DFT results

formula; symmetry; case; method; result; measured
GaPd₂; Fm3̄m, cubic; -; a learned potential, which relaxed it where DFT didn't; "volume after relaxation with a machine-learning potential only 15.99 Å^3/atom; MLIP formation energy of the MLIP-relaxed structure -0.556 eV/atom; ML-predicted energy above hull at the ML-relaxed geometry 167 meV atom⁻¹"; -
HBrO; P2₁2₁2₁, orthorhombic; element: O; the Bethe-Salpeter equation for an X-ray absorption spectrum (on r²SCAN's bands); BSE-calculated cross-section σ at the first peak of the oxygen K-edge NEXAFS spectrum 3.401 Mb; -
AlTh₂LiSi₂; P6̄m2, hexagonal; -; DFT-r2SCAN; magnetization M 0.00 μB/atom; -
GaCs₂IBr₆; I4̄2m, tetragonal; -; a learned potential, harmonic, on a structure that the potential relaxed and DFT didn't; "MLIP-predicted lowest ω_opt(Γ) (< 0 if imaginary) 3 1/cm; ML-potential frequency of the top Gamma-point phonon excluding the LO shift 287 1/cm; lowest phonon frequency at cell-doubling wavevectors from a machine-learning potential (negative if imaginary) -16 1/cm; largest imaginary phonon frequency from a machine-learning potential (given as negative, 0 if none) -16 1/cm; MLIP maximum phonon frequency 298 1/cm"; -
AgLiAs₂Te₄; C2/m, monoclinic; -; r²SCAN+rVV10; magnetization M 0.00 μB/atom; -
LuTe₂; P4/nmm, tetragonal; -; r²SCAN+rVV10; "solar absorptance of a flat surface 52 %; −ε′/ε″ (633 nm) 0.00; reflectivity at 633 nm 29 %; luminous transmittance in daylight (10 nm film) 62 %; polarization-dependent reflectance difference (633 nm) 9 points"; -
BaSbO₃Br; R3̄, rhombohedral; -; DFT-r2SCAN; E_form -2.18 eV/atom; -
Mn2O3; C2/c; -; r²SCAN+U; mean atomic volume 10.4 Å^3/atom; Mn2O3 (Ia-3): volume 10.48 Å³/atom (diffraction)
Rb₂KO₃N; I4cm, tetragonal; -; r²SCAN+rVV10; mean atomic volume 20.6 Å^3/atom; -
RuThBN; P4/nmm, tetragonal; -; PBEsol, Reuss's bound at 300 K; PBEsol Reuss bulk modulus KR at 300 K 218 GPa; -
PtRb₂S₂; Immm, orthorhombic; -; r²SCAN, of the electrons alone, at long wavelengths; "double refraction 0.784; RI 2.231"; -
SnBeN₂; Pna2₁, orthorhombic; -; DFT-r2SCAN; E_form -0.46 eV/atom; -
orthorhombic CaKF₃; Pnma, orthorhombic; -; DFT-r2SCAN; "pressure coefficient of the mean refractive index 4.49 10⁻³ per GPa; maximum stress-optic constant C 4.2 per TPa; largest longitudinal-mode acousto-optic figure of merit 0.85 10⁻¹⁵ s³/kg; Brillouin figure (n⁷p²/ρv)_max 34.4 10⁻⁹ m² s/kg"; -
Cd2SnO4; Pbam; -; r²SCAN+rVV10 with independent particles and HSE06's gap, at 589 nm; "optical birefringence at λ = 589 nm (provided ħω is below the direct bandgap) 0.009; real part of the refractive index at 589 nm (provided the direct gap exceeds the photon energy) 2.15"; -
BeCuGe₂SiAs₅; P1, triclinic; -; DFT-HSE06; "calculated minimum direct band gap 1.33 eV; density ρ 4.99 g cm⁻³; signed distance to the hull of all other phases (positive above) 14 meV atom⁻¹"; -
Zr₂CTe₂; P3̄m1, trigonal; -; r²SCAN+rVV10; E_form -0.92 eV/atom; -